According to PBEsol, TaNb2MoC4 in Cm, no. 8 (+1.8% shear deformation between [100] and [010]) has a calculated energy gap of 0.00 eV.
According to WC, MnPd2Ni6 in C2/m has a net magnetic moment μ of 0.88 μ_B/atom.
According to PBEsol, Pb4MgSe2Te3 in I4mm, no. 107 has a me* of 0.18 m0.
At the LDA level, NpBi2 in Cmce shows a net magnetic moment μ of 1.26 μ_B/atom.
At the r2SCAN level, HfMoZr2Si4 in Pmmm, no. 47 (constrained to the HfMoW2Si4 lattice) shows a mean distance to the closest neighbouring atom of 2.553 Å and a mean bond length between the Zr site and its 14 nearest neighbours of 2.885 Å.
According to PBEsol, SrPdSb2O6 in R3, no. 146 has an average volume per atom of 14.5 Å³ per atom.
According to PBEsol, LaPdInGa2 in Imm2, no. 44 (+1.5% (100) biaxial strain) has an average volume per atom of 21.4 Å³ per atom.
According to r2SCAN, Fe3Si4 in C2/m, no. 12 (spin polarization neglected) has an average volume per atom of 12.4 Å³ per atom.
According to Stillinger-Weber (force field), Hg3ZnS2Se2 in Cmm2, no. 35 (remark: without LO-TO splitting) has a highest optical phonon frequency at Γ of 400 cm-1.
According to LDA, CsBiSSe in R3m, no. 160 (-1.6% (0001) biaxial strain) has an energy relative to the unstrained structure of 3.428 meV per atom and a ⟨σ∥⟩ (tension positive) of -1.115 GPa.
According to SevenNet-0 (machine-learned potential), Ba2WCuO6 in I4/mmm, no. 139 (+2% (001) biaxial strain) has an average volume per atom of 14.3 Å³ per atom. When unstrained Ba2WCuO6 (I4/m) is measured, the volume is 13.37 Å³/atom (diffraction).
At the HSE06 level, Ta2MoWCo8 in P-4m2 (remark: doubtful: it includes the strain energy of another functional's geometry) shows a heat of formation of 0.50 eV/atom.